r2SCAN predicts that orthorhombic NbVO₅ (space group Pmn2₁) has a theoretical smallest direct gap of 2.370 eV.
HSE06 gives rhombohedral ordered Ga₀.₆Al₀.₄As₀.₂Sb₀.₈ (space group R3m) (uniaxially strained by -1.6% along [0001]) a theoretical smallest direct gap of 0.213 eV, an energy relative to the unstrained cell of 2.402 meV/atom and a uniaxial stress, positive in tension of -1.721 GPa.
HISS predicts that Fr6H2BrCl3 (space group Cm) has a theoretical smallest direct gap of 4.024 eV.
HSE06 predicts that rhombohedral GaAl₂BAs₄ (space group R3m) has a theoretical smallest direct gap of 1.034 eV.
HSE06 predicts that rhombohedral Sr₃V₂O₈ (space group R3̄m) has a theoretical smallest direct gap of 5.555 eV. Experiment gives Sr3V2O8 (R-3m) an optical gap of 3.85 eV (rhombohedral, fundamental absorption boundary, optical absorption).
QSGW gives orthorhombic GaTaO₄ (space group Cmmm) (uniaxially strained by +2% along [100]) a theoretical smallest direct gap of 4.604 eV.
DD-RSH-CAM predicts that γ-N has a theoretical smallest direct gap of 14.97 eV. Experiment gives N2 (Pa-3) an optical gap of 8.5 eV (film, 6 K, VUV absorption).
r2SCAN gives hexagonal AgSrCO₃F (space group P6̄m2) a theoretical smallest direct gap of 2.321 eV.
DD-r2SCANH gives SrTe (space group P63/mmc) (at 3 GPa) a theoretical smallest direct gap of 3.291 eV. Measurements on SrTe (Fm-3m) at ambient pressure find a smallest direct gap of 3.6 eV (optical spectroscopy).
GW (G₀W₀@r2SCAN) gives rhombohedral MgCN₂ (space group R3̄m) a theoretical smallest direct gap of 6.900 eV.
PBE0 gives rhombohedral ordered Sc₀.₅Al₀.₅N (space group R3̄m) a theoretical smallest direct gap of 3.395 eV.
LDA gives tetragonal ordered BaS₀.₅Se₀.₅ (space group P4/mmm) a theoretical smallest direct gap of 1.732 eV.
PBEsol predicts that orthorhombic BaLaAgS₃ (space group Cmcm) (uniaxially strained by -1.5% along [001]) has a theoretical smallest direct gap of 2.003 eV.
r2SCAN+rVV10 predicts that rhombohedral BaBi₂Se₄ (space group R3̄m) has a theoretical smallest direct gap of 0.848 eV.
HISS gives orthorhombic SnO (space group Pca2₁) (at 2 gigapascals) a theoretical smallest direct gap of 3.059 eV. When SnO (P4/nmm) at ambient pressure is measured, the smallest direct gap is 2.27 eV.
HISS gives orthorhombic BaCaBeSb₂ (space group Cmc2₁) (-0.8% (100) biaxial strain) a theoretical smallest direct gap of 0.915 eV, an energy relative to the unstrained cell of 0.918 meV/atom and a mean in-plane stress, positive in tension of -0.619 GPa.
HSE06 predicts that monoclinic ordered Ba₁.₅Sr₀.₅Ag₂S₃ (space group Cm) (in the unit cell of Ba₃SrAg₄Se₆) has a theoretical smallest direct gap of 2.161 eV.
HSE06 predicts that tetragonal AgTlI₄ (space group I4̄) (at 3 gigapascals) has a theoretical smallest direct gap of 1.361 eV.
DSH gives cubic Ba₂AlTaO₆ (space group Fm3̄m) (at 2 gigapascals) a theoretical smallest direct gap of 6.416 eV.
revM11 predicts that wurtzite BN (+0.5% (112̄0) biaxial strain) has a theoretical smallest direct gap of 15.51 eV. As measured, BN (hexagonal (layered), P63/mmc) has a smallest direct gap of 6.42 eV (film, 300 K, photocurrent excitation spectroscopy).
HSE06 gives orthorhombic ordered Sn₀.₅Ge₀.₅O₂ (space group Cmmm) ((001) biaxial strain, ε_∥ = +3%, ε_⊥ = 0) a theoretical smallest direct gap of 2.317 eV.
DD-r2SCANH+SOC gives orthorhombic BaAl₂Se₂Te₂ (space group Cccm) (uniaxially strained by -1% along [100]) a theoretical smallest direct gap of 3.953 eV.
DD-r2SCANH gives Cs2Li4AsSb (space group Pmm2) a theoretical smallest direct gap of 1.822 eV.
TASK predicts that HfSiO4 (space group I41/amd) (-2% biaxial strain in the (110) plane) has a theoretical smallest direct gap of 7.170 eV.